Computed values

| formula | space group | case | method | remark | result | lab value |
|---|---|---|---|---|---|---|
| monoclinic Mn-Fe-Pt compound MnFe2Pt8 | C2/m | - | MACE-MPA-0 (machine-learned potential) | - | V/N 15 Å³ per atom | - |
| trigonal TaW3Se5Te3 | P3m1 | neutral Se self-interstitial, 48 atoms/cell | rVV10 | doubtful: the cells may differ in a second way, such as a distortion that only some of them made, so their differences needn't come from the stated change | average DOS within approximately ±0.4 eV of the Fermi level 0.418 states/eV per atom | - |
| Cs2SnHgBr6 | R-3 | neutral Cs vacancy, 30-atom cell, from the pure elements | HSE06 | doubtful: it includes the strain energy of another functional's geometry | defect formation energy 3.9 eV | - |
| tetragonal Ca3AsClBr2 | P4/mmm | - | optB88-vdW | - | theoretical max. energy gap near EF 1.700 eV; theoretical HOMO-LUMO energy gap ΔEHL 1.700 eV | - |
| YAuO2 | P63/mmc | - | PBEsol | - | V/N 16 Å³ per atom | - |
| LaRhPF | P4/nmm | (100) surface, 3.9 Å film | r2SCAN+SOC | doubtful | WF 3.6 eV | - |
| Rb4O8I3Cl | Imm2 | - | PBEsol | - | V/N 21 Å³ per atom | - |
| tetragonal Sr2CuFeO3S | P4/nmm | - | HSE06 | - | maximum local spin moment 4.026 Bohr magnetons | ordered moment 3.42 μB (for Fe, 1.5 K, neutron powder diffraction) |